Calculated properties

orthorhombic LaCrSi [#62]
functional: DFT-r2SCAN
bulk over shear modulus: 1.46
longitudinal sound speed: 4.91 km/s
transverse sound speed: 2.94 km/s
mean sound speed: 3.25 km/s
Debye temperature: 345 K
minimum lattice thermal conductivity: 0.76 W/(m K)

orthorhombic HoZn2 [#74]
functional: DFT-r2SCAN
width of hyperbolic range: 0.00 eV
mean interband ε2 from 800 to 2500 nm: 39

In3VO6 [R-3]
functional: r2SCAN+U
electron effective mass: 0.29 electron masses

monoclinic SrAu11Sn [#12]
functional: DFT-r2SCAN
nearest neighbours (Au–Sn): 2.73 Å
nearest neighbours (Au–Au): 2.76 Å
nearest neighbours (Sr–Au): 3.42 Å

tetragonal La2Pt4AgGa3 [#115]
functional: DFT-r2SCAN
absorption of a small sphere in water (400 to 700 nm): 20 μm²/μm³
absorption of a small sphere in water (700 to 1350 nm): 6.0 μm²/μm³

cubic Ba2BiFeO6 [#225]
functional: r2SCAN+U
energy above hull: 0.0 meV/atom
density: 7.47 g/cm³
formation energy with spin-orbit coupling: -2.131 eV/atom

NaYCd2O4 [I4/mmm]
functional: r2SCAN shifted to the HSE06 gap
calculated onset above band gap: 0.99 eV
onset of direct absorption at 10 per μm: 4.17 eV
direct absorption at 589 nm: 0.00 per μm
efficiency of an ideal solar cell 0.5 μm thick by direct absorption: 3.2 %

monoclinic Ni5PtTe12 [#12]
functional: r2SCAN+rVV10
electrons per atom (filled shells, Te 5p): 4.2
band centre from the Fermi level (filled shells, Te 5p): -3.59 eV

tetragonal YBi2O4I [#123]
functional: DFT-r2SCAN
hole mass (in the ab plane): 0.51 m_e

cubic Y6Mg23Ga [#225]
functional: DFT-r2SCAN
mean Bader charge (Y): 1.37 e
mean Bader charge (Mg): -0.25 e
mean Bader charge (Ga): -2.39 e

rhombohedral manganese metal (Mn) [#161]
functional: DFT-r2SCAN
shear modulus: 50.9 GPa
Young's modulus: 122 GPa
Poisson ratio: 0.19
density: 6.38 g/cm³
hydrostatic bulk modulus: 66.3 GPa
universal anisotropy index: 0.93
measured: Mn (I-43m): Young's modulus 197.7 GPa (polycrystal, 298 K), bulk modulus 131 GPa (powder, X-ray diffraction in a diamond anvil cell to 42 GPa); Mn (cubic (complex), I-43m): density 7.44 g/cm³ (295 K); Mn (α, I-43m): shear modulus 79.5 GPa; Mn (α, complex cubic, I-43m): Poisson's ratio 0.24

orthorhombic Pd3GaBi2 [#36]
functional: DFT-r2SCAN
unscreened plasma energy of free electrons: 3.59 eV
lowest plasmon: 11.11 eV
plasmonic quality −ε1/ε2 at 633 nm: 0.45
sunlight absorbed by an opaque piece: 33 %
daylight through a 10 nm film: 24 %
width of hyperbolic range: 0.00 eV

triclinic Li3V(PO4)2 [#2]
functional: DFT-HSE06
calculated band gap: 3.44 eV

hexagonal Y3Mg3Ir2Al [#189]
functional: DFT-r2SCAN
formation energy: -0.52 eV per atom

tetragonal AgAl3As2Te2 [#115]
functional: r2SCAN+rVV10
bulk over shear modulus: 2.50
longitudinal sound speed: 4.50 km/s
transverse sound speed: 2.30 km/s
mean sound speed: 2.58 km/s
Debye temperature: 258 K
minimum lattice thermal conductivity: 0.57 W/(m K)

Al2O3 [R-3]
functional: DFT-r2SCAN
gap slope with pressure: 49.1 meV/GPa
calculated gap slope with log volume: -10.2 eV
calculated least direct gap slope with log volume: -10.8 eV
hydrostatic bulk modulus: 207 GPa
measured: Al2O3 (trigonal, R-3c): bulk modulus 251 GPa (polycrystal, 293 K)